Simulation summary

## ordered Si₀.₅Ge₀.₂₅Sn₀.₂₅ (space group P3m1, trigonal), (11-20) facet, hydrogen-terminated film, 8.2 Å thick
PBE results
slab thickness between the outermost non-H nuclei: 6.495 Å
closest contact distance among atoms other than hydrogen: 2.375 Å

## Ge₂Sb₂Te₅ (GST225) (space group Cm, monoclinic), (010) facet, film 12.2 angstroms in thickness
HSE06 results
computed smallest direct gap: 0.817 eV
measured: bulk Ge2Sb2Te5 (alloy, P-3m1): optical gap = 0.57 eV (optical measurement)

## fcc Ir (space group Fm-3m), (001) surface, 7.7 Å film
AM05 results
DOS within ~0.2 eV of E_F: 1.525 states/eV per atom

## GeSe (germanium(II) selenide), Sb replacing Ge in a sheet, 1/16 substitution
r²SCAN+rVV10 results
remark: doubtful: it includes the strain energy of another functional's geometry
substitution energy: 0.93 eV

## AgAlTe₂ (silver aluminum ditelluride) (space group P3m1, trigonal)
PET-MAD-S 1.6 (machine-learned potential) results
lowest optical-branch frequency at the BZ center (negative for an imaginary mode): 31.62 1/cm

## GaAs (gallium monoarsenide)
LDA results
average volume per atom: 22.5 A^3/atom
measured: volume = 22.59 Å³/atom (diffraction)

## monoclinic Ba₂BiTaO₆
PBEsol results
computed E_g: 2.42 eV
measured: Ba2BiTaO6 (R-3): band gap = 3.2 eV (film, 40 nm, optical absorption)

## beta-indium(II) selenide, 2D slab, 3 ML
PBEsol+D3 results
VBM depth below vacuum: 5.46 eV

## HfZr (space group P-6m2), Ta substituting for Hf, 8.33% Ta
PBE results
DOS within ~0.4 eV of E_F: 1.038 states/eV per atom

## DyVO₄ (dysprosium orthovanadate) (space group I4₁/amd, tetragonal)
LDA (VWN) results
DOS within ~0.4 eV of E_F: 1.385 states/eV per atom
electron spin polarization in an energy window around E_F: -100 %
largest local magnetic moment (spin contribution): 4.887 μB
measured: ordered moment = 9 μB (for Dy, 1.85 K)

## ZrSiSe (zirconium silicon selenide) (space group P4/nmm, tetragonal), (100) facet, film 9.0 angstroms in thickness
PBEsol results
work function Φ: 4.55 eV

## Sr2CuO3 (space group Immm)
PBE results
DOS within ~0.2 eV of E_F: 0.122 states/eV per atom

## Cd₂Hg₂ZnS₅ (space group Imm2, orthorhombic), (100) facet, film 8.1 angstroms in thickness
PET-OMat-S (machine-learned potential) results
γ_surf: 0.26 J m-2

## TiNb₃Ru₆Al₂ (space group P-3m1, trigonal), (10-10) facet, film 11.3 angstroms in thickness
PBEsol results
work function Φ: 4.04 eV

## GaAl₅N₆ (space group P31m, trigonal), (10-10) facet, film 14.1 angstroms in thickness
PBEsol results
VBM depth below vacuum: 5.92 eV

## AlIn₃Ga₂P₂Sb₄ (space group C2, monoclinic)
r2SCAN results
highest zone-center phonon frequency of the computed cell: 364.3 1/cm
ΔE_mix vs. I-4m2 In₂GaPSb₂ and I-4m2 Al₂GaPSb₂: 0.098 meV/atom